Computed values

compound	symmetry	system	functional	remark	result	experiment
Ti2Co3NiAl6	I4mm	at 1.5 GPa	PET-OMAD-S (machine-learned potential)	without LO-TO splitting	ω_max(Γ) 386 cm^-1	-
Zn2Cu2MgSr	P-3m1, No. 164	-	r²SCAN	-	atomic volume 19.3 A^3/atom	-
Er2LaNC2	P-3m1, No. 164	-	MACE-MPA-0 (machine-learned potential)	-	atomic volume 16.7 A^3/atom	-
ordered Ga0.75Al0.25P0.5As0.5	Cm, No. 8	-	DFT-LDA	-	calculated bandgap energy 1.17 eV	-
Pt6Ge2S	P-62m	-	GGA-PBEsol	-	elastic modulus C33 166.7 GPa; elastic modulus C44 58.82 GPa; Voigt-Reuss-Hill Poisson ratio ν_VRH 0.415; vL (polycrystal) 3.558 km/s; transverse wave speed cT in a polycrystalline solid 1.359 km/s; θD from elastic constants 185.3 K	-
Sn2PdBa	R-3m, No. 166	-	r²SCAN	without LO-TO splitting	ω_max(Γ) 155 cm^-1	-
Ni2HfP2	I4/mmm, No. 139	-	GGA-PBEsol	-	elastic modulus C33 265.5 GPa; elastic modulus C44 21.63 GPa; Voigt-Reuss-Hill Poisson ratio ν_VRH 0.392; vL (polycrystal) 5.250 km/s; transverse wave speed cT in a polycrystalline solid 2.210 km/s; θD from elastic constants 320.1 K	-
Au4AgCa2Sb3	P-4m2, No. 115	-	MN15-L	-	electronic DOS in a window of about ±0.2 eV centered on the Fermi energy 0.303 states/eV per atom	-
rhombohedral V2O3	-	-2% biaxial strain parallel to (10-10)	GGA-PBEsol	-	atomic volume 9.2 A^3/atom	unstrained V2O3 (R-3c): volume = 9.86 Å³/atom (diffraction)
Ga3La2Ca	P4/mmm, No. 123	-	BEEF-vdW	-	elastic modulus C33 54.45 GPa; elastic modulus C44 33.23 GPa; Voigt-Reuss-Hill Poisson ratio ν_VRH 0.279; vL (polycrystal) 3.681 km/s; transverse wave speed cT in a polycrystalline solid 2.039 km/s; θD from elastic constants 226.5 K	-
AgCuSrGeS3Se	P1, No. 1	pressurized to 8 GPa	HSE	doubtful: this method may have relaxed the cell to another structure than the given one	lowest zone-center optical phonon frequency (negative if imaginary) 22.59 cm^-1	-
AuLiCs2F6	I4/mmm, No. 139	under +2.25% shear between [110] and [001]	r2SCAN+D3(BJ)	-	εs 10.4	-
Pt3Ru	Pm-3m, No. 221	-	PET-OMat-S (machine-learned potential)	-	atomic volume 15.2 A^3/atom	-
ordered Sn0.4Si0.2Ge0.4	R3m, No. 160	pressurized to 6 GPa	PET-OMat-S (machine-learned potential)	-	lowest zone-center optical phonon frequency (negative if imaginary) 18.67 cm^-1	-
BaGe2I6	R-3m, No. 166	-	r²SCAN	-	calculated direct gap Eg,dir 2.271 eV	-
MoNiAl2	Fm-3m	+3% biaxial strain in the (001) plane	HSE	doubtful	strain energy 20.08 meV atom⁻¹	-